Calculated properties

Calculations on Cd2SeTe in R3m (+1% biaxial strain in the (0001) plane) with r²SCAN+rVV10 yield a mean atomic volume of 31.8 Å³/atom.
Calculations on cubic cesium lead trifluoride in Pm-3m (-1.5% biaxial strain in the (001) plane) with DFT (PBE) yield an E_strain of 3.868 meV/atom and an average in-plane stress (σxx + σyy)/2 (tensile > 0) of -1.492 GPa.
Calculations on HfRuN in Pm with DFT (PBEsol) yield a formation enthalpy of -0.68 eV/atom.
Calculations on HgTe in F-43m (-1.6% uniaxial strain along [110]) with MACE-MPA-0 (machine-learned potential) (remark: without LO-TO splitting) yield a highest Γ-point phonon frequency of 98 cm⁻¹. Experiment gives HgTe (zinc blende, F-43m) a highest zone-centre phonon of 116 cm⁻¹ (film, 1.5 K, resonant Raman scattering).
With DFT (PBE), we obtain for CdZn3O4 in Amm2 (remark: doubtful: the gap is so narrow that the bands may be inverted) an effective mass of electrons of 0.06 m₀.
Calculations on MgPbSSe in R3m (-2.4% biaxial strain in the (11-20) plane) with DFT (PBE) yield a calculated smallest direct gap of 1.042 eV.
Calculations on a sheet of indium monosulfide (-0.75% biaxial strain in its plane) with PBE0@PBE yield a valence band maximum below the vacuum level of 7.33 eV.
With DFT (PBE), we obtain for cubic perovskite BTO (-2.4% uniaxial strain along [110], other dimensions held) (remark: without LO-TO splitting) a highest Γ-point phonon frequency of 480 cm⁻¹. Experiment gives unstrained BaTiO3 (tetragonal perovskite, P4mm) a highest zone-centre phonon of 520 cm⁻¹ (powder, 300 K, Raman spectroscopy).
Calculations on ScGa2Al3N6 in Cm with DFT (r2SCAN) yield a harmonic mean of the directional hole effective masses of 1.550 m₀.
With PBE+U, we obtain for ScBi4Mn3O12 in C2 a formation enthalpy of -2.05 eV/atom.
With DFT (PBEsol), we obtain for Ta2W3 in Fmmm (+1% uniaxial strain along [100]) a lattice parameter along the a axis of 3.212 Å, a length of lattice vector b of 4.544 Å, a unit-cell parameter c of 22.53 Å, a density of 18.45 g cm⁻³, a mean nearest-neighbour distance of 2.737 Å and a shortest Ta–neighbor distance in the first coordination shell of 2.778 Å.
Calculations on Rb2NiAs2 in Cmcm with DFT (PBE) yield a mean atomic volume of 29.9 Å³/atom.